Simulation summary

Formula & Symmetry & System & expt. & Method & Remark & Result \\
\hline
monoclinic Gd2O3 & C2/m & - & Gd2O3 (Ia-3): volume = 15.80 Å³/atom (293 K, diffraction) & rigid-ion Morse (force field) & - & volume 14.8 Å3/atom \\
rhombohedral ordered Mg$_{0.5}$Zn$_{0.5}$SnO$_3$ & R3 & - & - & DFT (PBEsol) & - & min. optical phonon freq. at Γ (imag. as negative) 126.1 1/cm \\
KLaHfZrO6 & I-4 & - & - & DFT (PBE) & - & theoretical direct gap E$_g$,dir 3.814 eV \\
tetragonal Ta$_2$CN & P4/mmm & - & - & DFT (PBEsol) & without LO-TO splitting & maximum zone-center phonon frequency (no LO-TO splitting) 582 1/cm \\
hexagonal SrCo$_6$B$_4$ & P6/mmm & - & - & DFT (PBE) & - & a-axis lattice constant 5.386 angstrom; lattice parameter c 5.114 angstrom \\
monoclinic GeSiN$_2$O & P2$_1$ & - & - & optB88-vdW & - & theoretical direct gap E$_g$,dir 3.767 eV \\
trigonal In$_2$NAs & P3m1 & (0001) biaxial strain, ε = -1% & - & r2SCAN meta-GGA & - & density of electronic states g(E) within roughly 0.2 eV on either side of the Fermi level 0.177 states/eV per atom \\
TiNiGe & Pnma & +1.2% biaxial strain in the (010) plane & - & BLYP & - & energy relative to the unstrained structure 2.909 meV atom⁻¹; mean biaxial stress (tension positive) 2.640 GPa \\
orthorhombic Ba$_2$TiPbO$_6$ & Amm2 & (001) biaxial strain, ε = -1.5% & - & DFT (PBE) & doubtful & reciprocal of the direction-averaged inverse hole effective mass 1.377 m_0 \\
Ga2AlBN4 & Pm & -3% biaxial strain in the (001) plane, other dimensions held & - & SevenNet-0 (machine-learned potential) & - & energy relative to the unstrained structure 28.97 meV atom⁻¹; mean biaxial stress (tension positive) -16.67 GPa \\
orthorhombic Ti$_2$Nb$_2$CN$_3$ & Pmmm & uniaxial strain ε = +0.5% along [010] & - & DFT (PBEsol) & - & maximum first-shell C–neighbour separation r$_{max}$ 2.167 angstrom; ⟨ε$_⊥$⟩ -0.076 % \\
CaAl2SnO6 & R-3 & at 3 GPa & - & PBEsol+D3(BJ) & - & volume 12.1 Å3/atom \\
rhombohedral Cs$_2$FI & R$\bar{3}$m & - & - & PET-MAD-S 1.6 (machine-learned potential) & - & volume 39.4 Å3/atom \\
trigonal ordered HgS$_{0.5}$Se$_{0.5}$ & P3m1 & - & - & DFT (PBEsol) & doubtful & E$_f$ -0.18 eV/atom \\
AcI3 & P63/m & - & - & rev-vdW-DF2 & doubtful & reciprocal of the direction-averaged inverse hole effective mass 0.711 m_0 \\
Al & Fm-3m & - & transverse speed of sound = 3.04 km/s (approximate), Debye temperature = 428 K (low-temperature value) & r2SCAN+rVV10 & - & polycrystalline shear wave velocity 4.009 km/s; θ$_D$^el 530.6 K \\